| crystal | symmetry | method | isotropic Eliashberg Tc (r2SCAN) [K] | measured |
|---|---|---|---|---|
| La-Rh-Zn compound La3Rh4Zn4 | Immm, no. 71 | isotropic Eliashberg theory in r²SCAN | 1.4 | - |
| orthorhombic B2Ru | - | isotropic Eliashberg theory in r²SCAN | 0.5 | superconducting temperature 1.5 K (by magnetic susceptibility, on a polycrystal) |
| scandium cadmium gallium carbide (Sc6CdGaC2) | Fm-3m, no. 225 | isotropic Eliashberg theory in r²SCAN | 0.2 | - |